Calculated properties

Crystal; Symmetry; Functional; Volume [Å³ per atom]; measured
thenardite (anhydrous sodium sulfate); #70; PET-OMat-S (machine-learned potential); 13.1; volume 12.67 Å³/atom (diffraction)
Mg3ZnO4; Cmmm; BLYP+D3; 9.6; -